DFT results

crystal, symmetry, case, functional, remark, result, expt.
AgIr7, P4/mmm, "-1.5% equibiaxial strain in (110), other strain components zero", GGA-PBEsol, -, D(E) averaged from about 0.2 eV below to about 0.2 eV above EF 0.817 states/eV per atom; strain energy Es 15.28 meV atom⁻¹; average in-plane stress (σxx + σyy)/2 (tensile > 0) -11.93 GPa, -
Sr2ZnCd3Pb2Si2, C2, -, LDA, -, D(E) averaged from about 0.2 eV below to about 0.2 eV above EF 0.420 states/eV per atom, -
FeGa, Pm-3m, with the lattice vectors of FeAl, r²SCAN, -, D(E) averaged from about 0.2 eV below to about 0.2 eV above EF 0.952 states/eV per atom; mean Fermi velocity ⟨vF⟩ 3.773 10⁵ m/s; spin polarization near the Fermi level -65.35 %; maximum spin magnetic moment on a single atom 2.174 Bohr magnetons, -
CaZnAgGa, F-43m, with the lattice vectors of CaMgAgGa, MS0, -, D(E) averaged from about 0.2 eV below to about 0.2 eV above EF 0.424 states/eV per atom; mean Fermi velocity ⟨vF⟩ 8.285 10⁵ m/s, -
Mo, Im-3m, "+3% uniaxial strain along [001], other dimensions held", LDA, -, D(E) averaged from about 0.2 eV below to about 0.2 eV above EF 0.662 states/eV per atom; mean Fermi velocity ⟨vF⟩ 7.512 10⁵ m/s; orientationally averaged unscreened plasma frequency 8.337 eV; free-carrier plasma energy in the ab plane 8.372 eV; unscreened plasma frequency along c 8.268 eV; mean ρ0 × λ over crystal directions 6.243 10⁻¹⁶ Ω m², "Mo (Im-3m): product of resistivity and mean free path = 6.2 10⁻¹⁶ Ω m² (film, 295 K, by Fuchs' model, Fuchs-Sondheimer fit of resistivity against thickness); unstrained Mo (Im-3m): plasma energy = 5.78 eV (from infrared Drude fit, optical), plasma energy = 7.46 eV (by Drude fit to optical constants)"
AgCuZnAl, F-43m, -, GGA-PBEsol, -, D(E) averaged from about 0.2 eV below to about 0.2 eV above EF 0.178 states/eV per atom; mean Fermi velocity ⟨vF⟩ 14.50 10⁵ m/s, -
W2Al, I4/mcm, -, LDA, -, D(E) averaged from about 0.2 eV below to about 0.2 eV above EF 0.613 states/eV per atom, -
LaCu2Zn2, I4/mmm, "+3% equibiaxial strain in (110), other strain components zero", HSE, -, D(E) averaged from about 0.2 eV below to about 0.2 eV above EF 0.528 states/eV per atom; strain energy Es 14.01 meV atom⁻¹; average in-plane stress (σxx + σyy)/2 (tensile > 0) 3.829 GPa, -
Sr2In2PAs, P-6m2, -, r²SCAN, -, D(E) averaged from about 0.2 eV below to about 0.2 eV above EF 0.579 states/eV per atom, -
Sc2TiN, Immm, with the lattice vectors of Sc2ZrN, r²SCAN, -, D(E) averaged from about 0.2 eV below to about 0.2 eV above EF 0.794 states/eV per atom; mean Fermi velocity ⟨vF⟩ 2.398 10⁵ m/s; orientationally averaged unscreened plasma frequency 2.889 eV; mean ρ0 × λ over crystal directions 16.94 10⁻¹⁶ Ω m², -
ZnMg3, P-6m2, -, r²SCAN, -, D(E) averaged from about 0.2 eV below to about 0.2 eV above EF 0.345 states/eV per atom; mean Fermi velocity ⟨vF⟩ 9.149 10⁵ m/s; orientationally averaged unscreened plasma frequency 7.206 eV; free-carrier plasma energy in the ab plane 7.184 eV; unscreened plasma frequency along c 7.250 eV; mean ρ0 × λ over crystal directions 10.77 10⁻¹⁶ Ω m², -
Si5CGe4, I-4m2, pressurized to 6 GPa, GGA-PBEsol, -, D(E) averaged from about 0.2 eV below to about 0.2 eV above EF 0.095 states/eV per atom, -
Pt2Mo-type VNi2, -, -, optB88-vdW, -, D(E) averaged from about 0.2 eV below to about 0.2 eV above EF 0.868 states/eV per atom; mean Fermi velocity ⟨vF⟩ 3.509 10⁵ m/s, -
Ta6Te3S, Amm2, -, rVV10, doubtful, D(E) averaged from about 0.2 eV below to about 0.2 eV above EF 0.630 states/eV per atom, -
Ni5Al3, Cmmm, -1% biaxial strain in the (100) plane, OFR2, -, D(E) averaged from about 0.2 eV below to about 0.2 eV above EF 0.449 states/eV per atom; strain energy Es 1.562 meV atom⁻¹; average in-plane stress (σxx + σyy)/2 (tensile > 0) -2.057 GPa, -
Zr4AgZn, P4/mmm, with the lattice vectors of Ti4AgZn, GGA-PBEsol, -, D(E) averaged from about 0.2 eV below to about 0.2 eV above EF 0.723 states/eV per atom; orientationally averaged unscreened plasma frequency 4.306 eV; free-carrier plasma energy in the ab plane 4.389 eV; unscreened plasma frequency along c 4.134 eV; mean ρ0 × λ over crystal directions 12.44 10⁻¹⁶ Ω m²; in-plane ρλ product 11.40 10⁻¹⁶ Ω m², -
Fe2Rh, Fd-3m, -, v2-sregTM, -, D(E) averaged from about 0.2 eV below to about 0.2 eV above EF 1.346 states/eV per atom; spin polarization near the Fermi level 52.19 %; maximum spin magnetic moment on a single atom 1.950 Bohr magnetons, -
V2In, I4/mmm, -3% isotropic strain within the (001) plane, GGA-PBEsol, -, D(E) averaged from about 0.2 eV below to about 0.2 eV above EF 0.662 states/eV per atom; mean Fermi velocity ⟨vF⟩ 3.707 10⁵ m/s; strain energy Es 26.43 meV atom⁻¹; average in-plane stress (σxx + σyy)/2 (tensile > 0) -9.332 GPa, -
Sc2GeS, P63/mmc, -, vdW-DF3-opt2, -, D(E) averaged from about 0.2 eV below to about 0.2 eV above EF 0.380 states/eV per atom, -
Tl4BiSb3, I4/mmm, -, vdW-DF-cx, -, D(E) averaged from about 0.2 eV below to about 0.2 eV above EF 0.542 states/eV per atom, -
VAu4, I4/m, -, HSE, not the ground state, D(E) averaged from about 0.2 eV below to about 0.2 eV above EF 0.299 states/eV per atom; spin polarization near the Fermi level 18.56 %; maximum spin magnetic moment on a single atom 2.204 Bohr magnetons, "ordered moment = 1 μB (for V, pulsed-field magnetization)"
TiBiSe2, P-6m2, -, GGA-PBEsol, doubtful, D(E) averaged from about 0.2 eV below to about 0.2 eV above EF 0.665 states/eV per atom, -
TiCo7, Fm-3m, -, BLYP, doubtful, D(E) averaged from about 0.2 eV below to about 0.2 eV above EF 1.278 states/eV per atom; spin polarization near the Fermi level -57.01 %; maximum spin magnetic moment on a single atom 1.707 Bohr magnetons, -
CuAl2, Cmmm, -, HSE, -, D(E) averaged from about 0.2 eV below to about 0.2 eV above EF 0.297 states/eV per atom, -
Ni4Au, R-3m, pressurized to 4 GPa, HSEsol, doubtful: the cell isn't fully relaxed, D(E) averaged from about 0.2 eV below to about 0.2 eV above EF 0.440 states/eV per atom; spin polarization near the Fermi level -54.52 %; maximum spin magnetic moment on a single atom 1.009 Bohr magnetons, -
V3Ni2, I4/mmm, uniaxial [001] strain of +1%, HSE, -, D(E) averaged from about 0.2 eV below to about 0.2 eV above EF 0.641 states/eV per atom, -
α-Sn, -, pressurized to 0.5 GPa, GGA-PBEsol, -, D(E) averaged from about 0.2 eV below to about 0.2 eV above EF 0.063 states/eV per atom, -
Nb3AlC, Pm-3m, -, LAK, -, D(E) averaged from about 0.2 eV below to about 0.2 eV above EF 1.302 states/eV per atom, -
TiV3CN3, Pm-3m, -, r²SCAN, -, D(E) averaged from about 0.2 eV below to about 0.2 eV above EF 0.676 states/eV per atom, -
LaIrGe, P-6m2, -, optPBE-vdW, -, D(E) averaged from about 0.2 eV below to about 0.2 eV above EF 1.002 states/eV per atom; mean Fermi velocity ⟨vF⟩ 3.027 10⁵ m/s, -
In3AlNAs3, Cm, -, GGA-PBEsol, -, D(E) averaged from about 0.2 eV below to about 0.2 eV above EF 0.108 states/eV per atom, -
MgAu5As, P4/mmm, -, HSE, doubtful, D(E) averaged from about 0.2 eV below to about 0.2 eV above EF 0.281 states/eV per atom, -